Computed values

[HSE06 hybrid DFT] cubic CaZrCl₆ (Fm3̄m, no. 225): calculated energy band gap = 4.56 eV
[B3LYP] CuYTe2 (R3m): calculated energy band gap = 1.32 eV [experiment: CuYTe2 (low-temperature trigonal, P-3m1): band gap 0.6 eV (ceramic)]
[HSE06 hybrid DFT] VNb5N6 (R32): calculated energy band gap = 0.00 eV
[HSE06 hybrid DFT] BaPd2Sn2 (C2/m), +1.6% uniaxial strain along [100]: calculated energy band gap = 0.00 eV